DFT results

When NbIrSi [Imma] is calculated with r²SCAN, the volume is 14.6 Å³/atom. Measurements on NbIrSi (Pnma) find a volume of 14.76 Å³/atom (diffraction).

When AuSbTe2 [Amm2] is calculated with LDA, the volume is 26.3 Å³/atom.

We ran r²SCAN+D3(BJ) on W4S6TeSe [P1] and found that its energy of formation is -0.81 eV/atom.

When Ta5C3As2 [R-3m] is calculated with PET-OMat-S (machine-learned potential), the shear modulus (Hill average) is 131.3 GPa, the Young's modulus (Hill average) is 330.4 GPa, the elastic constant C11 is 360.9 GPa, the elastic constant C12 is 113.2 GPa, the elastic constant C13 is 181.3 GPa and the elastic constant C33 is 396.7 GPa.

When C10H12As2O4 [P-1] is calculated with r²SCAN+D3(BJ) (remark: doubtful), the hole mass (harmonic mean over directions) is 3.709 m_e.

When Ca4GeTeSe4 [I4/m] is calculated with HSE06, the theoretical smallest direct gap is 1.877 eV.

When Sn2Cu4Sr [I4/mcm] is calculated with GGA-PBEsol, the density of states within about 0.4 eV of the Fermi level is 0.287 states/eV per atom.

We ran WC on TaCrSr2O6 [P4/mbm] (non-spin-polarized) (remark: doubtful: it includes the strain energy of another functional's geometry) and found that its energy relative to the ferromagnetic start is 731.8 meV per Cr atom.

When Pd6InTe [P4/mmm] (under uniaxial strain of +2% in the [110] direction) is calculated with MVS, the density of states within about 0.2 eV of the Fermi level is 0.428 states/eV per atom.

When Cu7ScO12 [Im-3] (fixed YCu7O12 cell) is calculated with GGA-PBEsol, the theoretical band gap is 0.00 eV.

We ran r²SCAN+D3(BJ) on W3ZrS6Te2 [Imm2] and found that its volume is 20.9 Å³/atom.

When Fe2SrBa3Se9 [P3m1] (under 3 GPa pressure) is calculated with PET-OMat-S (machine-learned potential) (remark: not the ground state), the volume is 27.3 Å³/atom.